First-principles data

When VGaO2 (R-3m, #166) is calculated with rMS-RPBEl (remark: doubtful: the cells may be in different spin or electronic states, so their differences needn't come from the stated change), the mean atomic volume is 11.4 Å^3/atom.
We ran EAM (force field) on Pt2AuAl (P4/mmm, #123) and found that its mean atomic volume is 15.6 Å^3/atom.
When TaRh3 (R-3m) is calculated with r²SCAN, the mean atomic volume is 14.4 Å^3/atom. Experiment gives TaRh3 (Pm-3m) a volume of 14.38 Å³/atom (diffraction).
When CrB-type YSi is calculated with HSE, the mean atomic volume is 21.6 Å^3/atom.
We ran PET-OMat-S (machine-learned potential) on MoTiSi3C5 (P3m1, #156) and found that its mean atomic volume is 11.5 Å^3/atom.
When MoSSe (P21/m, #11) is calculated with r2SCAN+rVV10, the mean atomic volume is 19.7 Å^3/atom.
When Mg6RhIn2 (P-62m, #189) is calculated with MACE-MPA-0 (machine-learned potential), the mean atomic volume is 21.2 Å^3/atom.
We ran r²SCAN on Ba2Cd2Au4ZnCu (C222, #21) and found that its mean atomic volume is 24.1 Å^3/atom.
We ran LDA on Ge3SnO8 (P2/m, #10) and found that its mean atomic volume is 9.8 Å^3/atom.
We ran rVV10 on ZnCP2 (C2/m, #12) and found that its mean atomic volume is 19.1 Å^3/atom.
We ran GGA-PBEsol on Ga2BiAsO8 (Cmmm, #65) and found that its mean atomic volume is 10.7 Å^3/atom.
We ran HSE on Al5N2P3 (R3m) and found that its mean atomic volume is 16.1 Å^3/atom.
We ran WC on Zr2TiAg (P4/mmm) and found that its mean atomic volume is 19.4 Å^3/atom.
When La2O2Se (I4/mmm) (+1% biaxial strain in the (001) plane) is calculated with GGA-PBEsol, the mean atomic volume is 20.2 Å^3/atom. In the lab, unstrained La2O2Se (P-3m1) shows a volume of 20.44 Å³/atom (diffraction).
When BeSnPAs (I212121, #24) is calculated with r²SCAN, the mean atomic volume is 21.0 Å^3/atom.
We ran PET-OMat-S (machine-learned potential) on Hg2Cd3S4Se (R3m, #160) (under biaxial strain of +1% in the (0001) plane) and found that its mean atomic volume is 27.5 Å^3/atom.